formula & symmetry & case & functional & mean atomic volume [Å^3/atom] & experiment \\
\hline
Ga$_5$AlN$_6$ & P31m & biaxially strained by -0.75% in the (0001) plane & PET-OMat-S+D3(BJ) (machine-learned potential) & 11.2 & - \\
BaMgTe$_2$O$_7$ & Ama2 & -1.5% [100] uniaxial strain & r²SCAN & 14.1 & unstrained BaMgTe2O7 (Ama2): volume = 14.04 Å³/atom (296 K, diffraction) \\